First-principles data

| Formula | Space group | System | Method | Remark | Result | experiment |
|---|---|---|---|---|---|---|
| orthorhombic Rb2As3 | No. 69 | - | r2SCAN+rVV10 | - | cell volume per atom 34 A^3/atom | - |
| tetragonal ScSn2 | No. 141 | - | r2SCAN | - | bulk modulus 69 GPa | - |
| Li4Ca3P4 | Immm | - | a fit to the RPA's screening (on r2SCAN's bands) | - | screening wave vector 1.22 Å⁻¹ | - |
| cubic CaTiF6 | No. 225 | - | a thermal average over PBEsol's bands (fitted to HSE06's, with spin-orbit coupling) | - | m*h,cond (HSE06 bands) 5.984 m0 | - |
| monoclinic Mg2NiTa2O8 | No. 12 | temperature: 300, grain: 50, mass of: Ta, mass: 45.0 | Boltzmann equation in r2SCAN, with Ta's mass set to 45 | without scattering by spins | b-axis lattice thermal conductivity at 300 K (BTE, r2SCAN) with the atomic mass of one element changed 14.18 W/mK; κph ∥ c (300 K, phonon BTE, DFT-r2SCAN, modified mass for one element) 8.92 W/mK; average lattice thermal conductivity at 300 K for a grain size of 50 nm (BTE, r2SCAN, atomic mass of one element modified) 6.10 W/mK | - |
| tetragonal BaCaMg | No. 107 | - | r2SCAN | - | cell volume per atom 42 A^3/atom | - |
| orthorhombic K2ZnH4 | No. 62 | - | Boltzmann equation in r2SCAN | - | ⟨Γ/ω⟩ (phonon BTE, r2SCAN, 300 K) 9.40 % | - |
| tetragonal Ag2CdZn3Ga2S8 (101) surface | No. 81 | - | r2SCAN+rVV10 | - | surface energy 0.7 J/m^2 | - |
| tetragonal MgIn2SnSb4 | No. 121 | - | r2SCAN, on the structure from HSEsol | - | ε∞ (r2SCAN) 12.85 | - |
| orthorhombic La3IrSn | No. 62 | - | r2SCAN | - | bulk modulus 50 GPa | - |
| tetragonal CaPbTi2O6 | No. 123 | - | HSE06 | - | calculated band gap Eg 2.6 eV | - |
| orthorhombic MgSn2O3 (103) surface | No. 62 | - | r2SCAN | - | surface energy 0.5 J/m^2 | - |
| tetragonal Na2HgGeTe4 | No. 121 | - | HSEsol | - | net spin moment 0.0 μ_B/atom | - |
| arsenopyrite-type FeAsTe | - | - | r2SCAN | - | phononic thermal conductivity κph parallel to the crystallographic a axis at 300 K from the BTE at the r2SCAN level 17.24 W/mK; r2SCAN lattice thermal conductivity κL in the b direction at 300 K from the phonon Boltzmann equation 18.22 W/mK; lattice thermal conductivity along the c axis at 300 K (BTE, r2SCAN) 19.09 W/mK; MFP below which phonons contribute 50% of κ_lat at 300 K (r²SCAN, BTE) 94.2 nm; average lattice thermal conductivity κL at 300 K without isotope scattering (Boltzmann transport equation, r2SCAN) 18.37 W/mK; four-phonon scattering fraction for heat-carrying modes at 300 K from the Boltzmann transport equation with r2SCAN 2.0 % | - |
| rhombohedral Al6Ge5 | No. 167 | - | Boltzmann equation in the hybrid HSE06 | - | HSE06 BTE fraction of phonon thermal conductivity arising from intermode tunneling at 300 K 4.33 %; maximum-to-minimum directional phonon thermal conductivity ratio at 300 K from HSE06 1.16; HSE06 lattice thermal conductivity along the least conductive direction at 300 K 6.07 W/mK; mean relative phonon linewidth at 300 K (HSE06) 2.0 %; mean phonon thermal conductivity at 300 K from Boltzmann transport with the HSE06 hybrid functional 6.39 W/mK | - |
| orthorhombic PdS2 | Pbca | temperature: 300 | HSE06+D3 | - | lattice thermal conductivity along the most conductive direction at 300 K from the Boltzmann transport equation with HSE06 51.69 W/mK; orientation-averaged phonon thermal conductivity at 300 K excluding phonon-isotope scattering (BTE with the HSE06 hybrid functional) 35.08 W/mK; 4-phonon scattering normalised by total scattering for heat-transporting modes at 300 K (phonon Boltzmann equation, HSE06 hybrid DFT) 7.4 %; MFP below which phonons contribute 50% of κ_lat at 300 K (HSE06, BTE) 144.5 nm; a-axis lattice thermal conductivity at 300 K (BTE, HSE06) 42.93 W/mK; bb component of the lattice thermal conductivity tensor at 300 K (BTE with HSE06 force constants) 51.69 W/mK | - |
| tetragonal CuAu2AsSe4 | No. 82 | - | r2SCAN+rVV10 | - | cell volume per atom 24 A^3/atom | - |
| cubic ScFe2 | No. 227 | - | r2SCAN | - | largest local moment 2.45 Bohr magnetons; Js 0.89 T; spin polarization ratio at the Fermi energy (absolute value) 29 %; E(lowest non-FM order) − E(FM) 148 meV per magnetic atom | ScFe2 (P63/mmc): saturation moment per atom 0.7733 μB (powder, 4 K, magnetometry) |
| cubic Ho2CdTe4 | No. 227 | temperature: 300 | HSE06 | - | lattice thermal conductivity along the most conductive direction at 300 K from the Boltzmann transport equation with HSE06 2.08 W/mK; orientation-averaged phonon thermal conductivity at 300 K excluding phonon-isotope scattering (BTE with the HSE06 hybrid functional) 2.09 W/mK; 4-phonon scattering normalised by total scattering for heat-transporting modes at 300 K (phonon Boltzmann equation, HSE06 hybrid DFT) 14.4 %; MFP below which phonons contribute 50% of κ_lat at 300 K (HSE06, BTE) 105.1 nm; a-axis lattice thermal conductivity at 300 K (BTE, HSE06) 2.08 W/mK; bb component of the lattice thermal conductivity tensor at 300 K (BTE with HSE06 force constants) 2.08 W/mK | - |
| orthorhombic ZnV3O7 | No. 62 | - | harmonic phonons in HSE06 (with PBEsol+U's Born charges) | - | average vibrational frequency calculated with the HSE06 hybrid functional 408 cm-1; E_ZPE from HSE06 phonons 75.9 meV per atom; phonon ω_min over cell-doubling q (HSE06, < 0 if imaginary) 30 cm-1; upper limit of the phonon spectrum calculated with HSE06 1094 cm-1; rms vibrational amplitude of oxygen along a single axis at 0 K with the HSE06 hybrid functional 0.0585 angstrom; O mean force constant ⟨F⟩ from HSE06 260 N/m | - |
| Ba3CeTe7 | Imm2 | - | Boltzmann equation in r2SCAN+rVV10 | - | off-diagonal share of the lattice thermal conductivity at 300 K from r2SCAN Boltzmann transport 21.89 %; κph anisotropy ratio (max/min, 300 K, r2SCAN-BTE) 1.44; lattice thermal conductivity along the least conductive direction at 300 K (BTE, r2SCAN) 0.51 W/mK; ⟨Γ/ω⟩ (phonon BTE, r2SCAN, 300 K) 4.06 %; BTE-calculated mean phonon thermal conductivity κph at 300 K using the r²SCAN functional 0.60 W/mK | - |
| tetragonal Cu2InBSe4 | No. 82 | - | r2SCAN | - | crystal density 5.73 g/cm3; energy above the lowest-energy combination of other phases 51 meV per atom; cohesive energy 3.66 eV per atom | - |
| tetragonal RbMnTe2 (114) surface | No. 119 | - | r2SCAN | - | surface energy 0.1 J/m^2 | - |
| orthorhombic Pr3NiSn7 | No. 38 | - | r2SCAN | - | cell volume per atom 26 A^3/atom | - |
| cubic Tl4MgI6 | No. 229 | - | HSE06 | - | calculated minimum direct band gap 3.00 eV; calculated band gap with SOC 2.46 eV | - |
| monoclinic Ca2P6O17 | No. 4 | - | HSE06 | - | calculated minimum direct band gap 7.65 eV | - |
| K2AgP | Cmcm | - | perturbation theory (r2SCAN) | - | ε∞ (AMSET input) 5.9 | - |
| orthorhombic ZrTa2C3 | No. 71 | - | r2SCAN | - | cell volume per atom 12 A^3/atom | - |
| tetragonal Ba4Nb3O10 | No. 139 | - | r2SCAN | - | ρph(300 K) along the best-conducting direction (r2SCAN, SOC-corrected where applicable) 14.30 micro-ohm cm | - |
| GaAlN2 | Pmc21 | - | r2SCAN | - | E_f -1.1 eV per atom | - |
| monoclinic ScV5Ge5 | No. 12 | - | r2SCAN | - | cell volume per atom 15 A^3/atom | - |
| orthorhombic MgRh2P (112) surface | No. 63 | - | r2SCAN | - | workfunction 4.5 eV | - |